Calculations on AlSb3S2Se4 [Cm] with r2SCAN (remark: without LO-TO splitting) yield an ω_max(Γ) of 465 cm-1.
With r2SCAN+SOC, we obtain for Ti3V3Al2C4 [P-3m1] a D(E) averaged from about 0.4 eV below to about 0.4 eV above EF of 0.392 states/eV per atom.
Calculations on RbK2Ag3Sb2 [R-3m] with PET-MAD-S 1.6 (machine-learned potential) yield a bulk modulus of 20 GPa.
Calculations on TaVPd2 [P4mm] with rev-vdW-DF2 yield a D(E) averaged from about 0.2 eV below to about 0.2 eV above EF of 0.913 states/eV per atom and an average Fermi velocity of 2.801 10⁵ m/s.
With PBEsol, we obtain for ordered Mg0.2Cd0.4Zn0.4Te [Imm2] a calculated electronic band gap of 1.1 eV.
With r2SCAN, we obtain for GaAlB2P4 [Amm2] (on the lattice of GaAlB2As4) a calculated electronic band gap of 1.2 eV.
With r2SCAN, we obtain for InAlAsSb [P3m1] a length of lattice vector a of 4.331 Å, a lattice parameter c of 7.114 Å, a mass per unit volume of 4.864 g cm⁻³ and a nearest-neighbor distance averaged over all atoms of 2.564 Å.
Calculations on MnP-type nickel monosilicide (uniaxial strain ε = -3% along [001]) with PBEsol yield a resistivity ρ at 300 K of 8 micro-ohm cm. Experiment gives unstrained NiSi (Pnma) a resistivity of 10.5 μΩ cm (298 K).
With PBEsol+DMFT, we obtain for Ti3CoRh2 [P4/mmm] a maximum long-time d-shell magnetic moment in the paramagnetic phase of 0.468 μB, a maximum instantaneous local moment of a d shell of 1.598 μB and a m*/m_band of 1.362.
With MACE-MPA-0 (machine-learned potential), we obtain for MgCd2S3 [P3m1] a volume per atom of 25 Å^3/atom.
Calculations on silica [Cc] (under biaxial strain of +1.6% in the (010) plane) with mBEEF yield a calculated minimum direct band gap of 6.067 eV. As measured, unstrained SiO2 (P42/mnm) has an optical gap of 8.75 eV (single crystal, 290 K, optical absorption threshold).
Calculations on KYSSe [R3m] with PET-OMat-S (machine-learned potential) yield a GH of 25.41 GPa, a VRH Young's modulus of 62.77 GPa, an elastic tensor component C11 of 81.55 GPa, an elastic tensor component C12 of 22.26 GPa, an elastic tensor component C13 of 21.08 GPa and an elastic tensor component C33 of 65.74 GPa.